Simulation summary

Compound  Symmetry  Functional  Remark  Result  observed
K2SO4  Pnma  PBE0  -  compression modulus 29 GPa  -
fcc Rh  -  r²SCAN  -  a-axis length 3.801 Å  a = 3.8 Å (cubic close packed, electrolytically deposited)
Ag₂NbS₈P₂  Pnma  r²SCAN  -  a-axis length 12.385 Å; unit-cell parameter b 26.625 Å; lattice parameter c 6.814 Å  a = 12.219, b = 26.372, c = 6.752 Å (diffraction, on the paper's own axes)
Fe₅Eu₃O₁₂  Ia3̄d  BLYP  -  shear modulus (isotropic average) 57.0 GPa; Young's modulus of a randomly oriented polycrystal 148 GPa; Poisson's ratio (polycrystalline average) 0.297; stiffness matrix element C11 198 GPa; stiffness matrix element C12 83.4 GPa; stiffness matrix element C13 83.4 GPa  shear modulus = 74.5 GPa (garnet, 298 K, Hill average of single-crystal stiffnesses), Young's modulus = 192.6 GPa (garnet, 298 K, Hill average of single-crystal stiffnesses), Poisson's ratio = 0.293 (garnet, 298 K, Hill average of single-crystal stiffnesses), C11 = 251 GPa (ultrasonic velocities), C12 = 107 GPa (garnet, single crystal, 300 K)
tetragonal BiOBr  -  PBE  it relaxed far from the starting structure; without LO-TO splitting  top zone-centre optical mode 464 cm^-1  -
VYO₄  I4₁/amd  PBE+U  -  static relative permittivity 12.6  static permittivity = 9.9 (polycrystal, microwave dielectric measurement)
AlCaSiN₃  Cc  HSE06  -  enthalpy of formation -1.39 eV atom⁻¹  -
Cd2SiO4  Fddd  B3LYP  -  calculated direct band gap 3.51 eV  -